Calculated properties

| Formula | Symmetry | System | Method | Remark | Result | observed |
|---|---|---|---|---|---|---|
| NbMoS3Se | - | Cl substituting for S (site 1 of 3) in a sheet, 16.7% Cl | DFT (PBE) | - | vertical distance between the top and bottom atoms 3.364 Å; doped-site bond distance d_avg, averaged over the 3 nearest neighbours 2.527 Å; areal strain based on area per atom -0.499 % | - |
| Bi2Li9Sb | No. 71 | - | SevenNet-l3i5+D3(BJ) (machine-learned potential) | - | arithmetic mean of the Voigt and Reuss shear moduli 17.78 GPa; E_VRH 47.04 GPa; highest Γ-point phonon frequency of the simulation cell 381.8 cm-1; energy of mixing ΔE_mix (reference states: Li3Bi and Li3Sb, both in space group Fm-3m) 1.286 meV/atom; isotropic Poisson ratio (VRH) 0.323; polycrystalline longitudinal elastic wave velocity v_l 3.763 km/s | - |
| Al4PAs3 | Pmm2 | Pb substituting for Al (next to 4 As), 1 in 16 | PBE+D3(BJ) | doubtful: it includes the strain energy of another functional's geometry | substitution energy E_sub 2.20 eV | - |
| FeHO2 | No. 31 | - | hybrid DFT (HSE06) | - | highest spin magnetic moment among all atomic sites 0.896 μB | FeHO2 (α (goethite), Pnma): ordered moment = 4 μB (for Fe) |
| InLiO | P4/mmm | (110) surface, 10.4 Å film | DFT-LDA | - | mean NN distance 2.066 Å; geometric slab thickness excluding atomic radii 8.796 Å; shortest interatomic distance 1.931 Å | - |
| ordered Hg0.8Zn0.2Te | No. 44 | - | DFT (PBE) | - | theoretical energy band gap 0.00 eV | - |
| YScGa2O6 | R3 | - | DFT (r2SCAN) | - | V/N 11.2 Å^3/atom | - |
| SSeSn3Te | No. 156 | (11-20) facet, 4.2 Å slab | hybrid DFT (HSE06) | - | theoretical E_g^dir 1.877 eV | - |
| C6Ge5Sn | No. 8 | - | PET-OMAD-S (machine-learned potential) | - | transverse elastic wave velocity in the polycrystal 4.511 km/s; θ_D from the mean sound velocity 638.4 K | - |
| Au3BiIn2 | No. 12 | (010) facet, 8.1 Å slab | PBEsol+D3(BJ) | - | workfunction 4.28 eV | - |
| IrTe2 | No. 12 | - | DFT (r2SCAN) | - | theoretical energy band gap 0.00 eV | band gap = 0 eV (a metal, no gap) |
| CoHfNiSi2 | No. 119 | neutral vacancy on the Ni sublattice (V(Ni)), 25 atoms/cell | DFT (r2SCAN) | doubtful | cell spin magnetic moment 2.943 μB | - |
| In2PAs | I-42d | (110) surface, 8.5 Å film | HSE06@PBE | - | theoretical energy band gap 1.65 eV | - |
| Al4Ti | - | film, in (100) orientation,, slab thickness ca. 11 Å, Miller indices {210} referred to the underlying cubic lattice | AM05 | - | DOS near E_F (about ±0.2 eV) 0.554 states/eV per atom | - |
| ordered Ga0.2Al0.8P0.6As0.4 | No. 44 | (100) facet, 4.0 Å slab | revPBE | - | electron affinity 3.57 eV | - |
| ordered In0.25Ga0.75As0.25P0.25Sb0.5 | No. 8 | - | SevenNet-0 (machine-learned potential) | - | V/N 27.4 Å^3/atom | - |
| InScGa2O6 | R3 | - | DFT (r2SCAN) | - | bulk modulus B 206 GPa | - |
| rocksalt SYb | No. 225 | (001) facet, 17.0 Å slab | HSEsol | 4f levels left out | electron affinity 2.98 eV | - |
| ordered Cd0.5Zn0.5O | No. 160 | (11-20) facet, 6.9 Å slab | DFT (PBEsol) | - | VBM depth below vacuum 5.80 eV | - |
| D019 Mg0.25Cd0.75 | - | Pb-for-Cd substitution (Pb(Cd)), 1/18 substitution | DFT (PBE) | - | unit-cell parameter a 6.309 Å; lattice parameter c 5.227 Å; doped-site bond distance d_avg, averaged over the 12 nearest neighbours 3.234 Å; change in average atomic volume 2.671 % | - |
| MoNb3O6 | No. 146 | - | DFT (PBEsol) | - | V/N 11.1 Å^3/atom | - |
| L12 Ag3Au | No. 221 | (111) facet, 4.8 Å slab | PBE+D4 | doubtful: it includes the strain energy of another functional's geometry | surface energy γ 1.27 J/m² | - |
| α-Si2Sr | - | (001) facet, 4.9 Å slab | LAK | - | workfunction 3.38 eV | - |
| Al2PSb | P3m1 | (11-20) surface, 10.2 Å film | DFT (PBEsol) | - | surface energy γ 0.54 J/m² | - |